First-principles data

At the PBEsol level, rhombohedral Ga7P2As2Sb3 in #160 shows a lowest optical phonon at the zone centre (negative if imaginary) of 29.87 cm⁻¹. According to PBEsol, tetragonal CaAl2Te4 in #125 ((001) plane strained biaxially by +1%, remaining dimensions unchanged) (remark: without LO-TO splitting) has a top optical phonon of 361 cm⁻¹. At the PBEsol level, delta-WN in P-6m2 shows a density of states within about 0.2 eV of the Fermi level of 0.495 states/eV per atom, a mean Fermi velocity of 7.328 10⁵ m/s, a shear modulus (Hill average) of 180.9 GPa, a Young's modulus (Hill average) of 472.6 GPa, an elastic constant C11 of 687.2 GPa and an elastic constant C12 of 209.9 GPa. In experiments on WN (phase not stated), the Young's modulus is 390 GPa (single crystal). According to r2SCAN, rhombohedral MgHg2ZnTe4 in #160 has a mean electron mass of 0.04 electron masses. According to PBEsol, CsCl-type FeSi (-2% (110) biaxial strain) has a volume of 10.0 Å³ per atom. At the PET-OMat-S (machine-learned potential) level, Fe2AlGe in P4/mmm shows a lowest optical phonon at the zone centre (negative if imaginary) of 144.4 cm⁻¹. According to MACE-MPA-0 (machine-learned potential), palladosilicide (Pd2Si) has an energy of formation of -0.69 eV per atom. In experiments on it, the formation enthalpy is -240 kJ/mol (298 K). At the PET-OMAD-S+D3(BJ) (machine-learned potential) level, monoclinic Hf2TiS5Se in #8 (ε_[100] = +3%, uniaxial) shows a volume of 19.9 Å³ per atom. At the HSE06 level, Y2HfTi3Ir4 in C222 (+0.8% uniaxial strain along [100]) shows a computed band gap of 0.00 eV. According to QSGW, orthorhombic SnSiO4 in #65 (-1.5% (001) biaxial strain) has a computed band gap of 5.91 eV. At the r2SCAN level, AlGaN2 in R3m (-0.8% biaxial strain in the (0001) plane) (remark: without LO-TO splitting) shows a top optical phonon of 809 cm⁻¹. According to MACE-MPA-0 (machine-learned potential), rhombohedral K3TaSeTe3 in #160 (remark: without LO-TO splitting) has a top optical phonon of 271 cm⁻¹. According to DD-RSH-CAM, orthorhombic PbBr2 has a computed smallest direct gap of 4.599 eV. In experiments on it, the band gap is 4.1 eV (8 K, two-photon excitation spectroscopy). At the PBEsol level, LuAuSi in P63mc (remark: doubtful) shows a resistivity from phonons at 300 K (in the basal plane) of 57.13 μΩ cm, a resistivity from phonons at 300 K (along c) of 178.4 μΩ cm, an electron-phonon coupling constant λ of 0.260 and an electrons' mean free path at 300 K of 22.30 nm. According to r2SCAN, rhombohedral Hf2GaN in #166 (remark: without LO-TO splitting) has a top optical phonon of 528 cm⁻¹. According to PBEsol, tetragonal CoSi2 in #140 has a lowest optical phonon at the zone centre (negative if imaginary) of 175.8 cm⁻¹. At the r2SCAN+D3(BJ)-ATM+SOC level, rhombohedral Cu2SnCl6 in #146 (+1.5% (0001) biaxial strain) shows a volume of 23.6 Å³ per atom. According to N12, monoclinic InAl2AsPSb in #5 has an energy of formation of -0.18 eV per atom. According to B3LYP, triclinic AuO2F6 in #2 (at 4 GPa) has a largest spin moment on one atom of 0.323 μB. According to TM, HfWS2Se2 in C2/m (on the lattice of HfTiS2Se2) has a density of states within about 0.2 eV of the Fermi level of 0.663 states/eV per atom. At the PET-MAD-S 1.6 (machine-learned potential) level, rhombohedral Nb2GaP in #166 shows a shear modulus (Hill average) of 46.98 GPa, a Young's modulus (Hill average) of 125.8 GPa, an elastic constant C11 of 213.1 GPa, an elastic constant C12 of 85.59 GPa, an elastic constant C13 of 108.2 GPa and an elastic constant C33 of 152.5 GPa. At the PBEsol level, tetragonal Ag2Cu2TiSe4 in #121 shows a lowest optical phonon at the zone centre (negative if imaginary) of 45.82 cm⁻¹, a mean electronic relative permittivity of 9.565 and a long-wavelength refractive index (mean over directions) of 3.093. At the r2SCAN level, trigonal Sc3LaAl8 in #156 shows a density of 3.530 g/cm³, a mean distance to the nearest neighbour of 2.836 Å, a lattice constant a of 5.415 Å, a lattice constant c of 9.069 Å and a mean distance from the Sc site to its 16 nearest neighbours of 3.222 Å. According to LDA, monoclinic NaAgO2 in #15 has a lowest optical phonon at the zone centre (negative if imaginary) of 105.6 cm⁻¹.